DFT results

When PtFe (R$\bar{3}$m, no. 166) (under biaxial strain of -3% in the (0001) plane, other dimensions fixed) is calculated with DFT-r2SCAN (remark: not the ground state), the total magnetic moment per atom is 0.00 Bohr magnetons per atom. In experiments on unstrained PtFe (P4/mmm), the saturation moment per atom is 1.7 μB (magnetization).
When ordered MgS$_{0.5}$Se$_{0.5}$ (R3m, no. 160) is calculated with DFT-PBE, the ΔE relative to the P$\bar{4}$m2 configuration is 2.240 meV/atom.
When Ga$_{2}$AlBP$_{4}$ (P3m1, no. 156) is calculated with DFT-PBEsol, the ρ$_{calc}$ is 3.474 g/cm3, the mean nearest-neighbour distance is 2.210 Å, the a-axis lattice constant is 3.673 Å, the c-axis lattice parameter is 12.32 Å and the average distance from the P site to its first coordination shell is 2.264 Å.
We ran DFT-r2SCAN on HgZnSTe (R3m, no. 160) (2 GPa) and found that its a-axis lattice constant is 4.218 Å, its c-axis lattice parameter is 20.48 Å, its ρ$_{calc}$ is 6.722 g/cm3 and its mean nearest-neighbour distance is 2.440 Å.